First-principles data

Mg2MnO3 (Immm) / optPBE-vdW / calculated widest gap near the Fermi level 1.649 eV / calculated gap between filled and empty levels 1.649 eV
WTiMo2Te8 (P-6m2) / DFT (LDA) / density of states within about 0.4 eV of the Fermi level 0.300 states/eV per atom
triclinic SnGe2SiSeS7 (#1) / PET-OMat-S (machine-learned potential) / bulk modulus 16 GPa
(10-10)-oriented hexagonal Zr3IrNi2Zn3 surface (#189), film thickness 18.3 Å / vdW-DF2 / work function 4.14 eV
tetragonal CsKMg2Sb2 (#99) / DFT-HSE06 / bulk modulus 18 GPa
monoclinic HfZr2NbN4 (#10) / DFT-r2SCAN / lattice constant a 5.537 Å / lattice constant b 3.205 Å / lattice constant c 5.547 Å
monoclinic KNaZnO2 (#15) / r2SCAN+rVV10 / volume 14.7 Å³ per atom [measured: KNaZnO2 (P21/c): volume 15.13 Å³/atom (diffraction)]
trigonal CsScMo2O8 (#164), Ta atom occupying a Mo lattice site, 1 out of 6 / AK13 / net spin moment of the cell 1 μB / largest spin moment on one atom 0.468 μB
(001)-oriented CrB-type MnB surface, film thickness 13.2 Å / DFT-HSE06 (remark: doubtful: it includes the strain energy of another functional's geometry) / surface energy 2.50 J/m²
monoclinic CdSbO2Cl (#11) / DFT-HSE06 / lattice constant a 6.212 Å / lattice constant b 3.971 Å / lattice constant c 7.628 Å / density 5.476 g/cm³ / mean distance to the nearest neighbour 2.179 Å / β of the conventional cell 103.5 °
monoclinic Ir3Cu (#12), neutral C interstitial defect, cell size N_atoms = 36 / DFT-HSE06 / density of states within about 0.4 eV of the Fermi level 0.525 states/eV per atom
Pt3In2 (P63/mmc), Al substituting for In (site 1 of 3), 1 in 16 / r2SCAN+SOC (remark: doubtful) / density of states within about 0.4 eV of the Fermi level 0.238 states/eV per atom
tetragonal OsAl2B2 (#127) / DFT (LDA) / density of states within about 0.4 eV of the Fermi level 0.249 states/eV per atom
(100)-oriented tetragonal CaPdMnGe2 surface (#119), film thickness 4.1 Å / MS0 (remark: doubtful) / spin polarisation near the Fermi level -13.80 %
VRh2, thin (100)-oriented layer, t ≈ 10 Å, outermost Rh atoms replaced with Pt / DFT-PBEsol / density of states within about 0.2 eV of the Fermi level 1.049 states/eV per atom
(100)-oriented tetragonal SrAuZnSi2 surface (#119), film thickness 6.4 Å / DFT-r2SCAN / density of states within about 0.2 eV of the Fermi level 0.397 states/eV per atom
(110)-oriented tetragonal RuZn4 surface (#87), film thickness 13.2 Å / rev-vdW-DF2 / density of states within about 0.2 eV of the Fermi level 0.388 states/eV per atom
tetragonal Ca2PdIn (#123) / DFT-PBEsol / density of states within about 0.2 eV of the Fermi level 0.483 states/eV per atom / mean Fermi velocity 6.519 10⁵ m/s / shear modulus (Hill average) 21.43 GPa / Young's modulus (Hill average) 56.00 GPa / elastic constant C11 75.35 GPa / elastic constant C12 30.54 GPa
Ag5In4 (P-1), (001) surface, 8.8 Å film / DFT-r2SCAN / work function 4.15 eV
V2PdAuS4 (P-3m1), Mn substituting for V, 1 in 8 / DFT-HSE06 / substitution energy 3.61 eV
monoclinic Sr6SeTe5 (#12), Bi atom occupying a Te lattice site (site 1 of 3), 1 out of 15 / DFT-r2SCAN / substitution energy 2.91 eV
(100)-oriented orthorhombic Ag2GeO3 surface (#36), film thickness 4.8 Å / MS-PBEl / calculated smallest direct gap 1.399 eV
(100)-oriented orthorhombic Sr2CdSb2 surface (#36), film thickness 7.1 Å / DFT-PBEsol / electron affinity 3.59 eV
monoclinic HfSe3 (#11), Co atom occupying a Se lattice site (site 1 of 3), 1 out of 24 / DFT-r2SCAN (remark: doubtful: the moment doesn't fit the electron count, so bands are partly filled on this k-mesh) / net spin moment of the cell 2 μB / largest spin moment on one atom 1.867 μB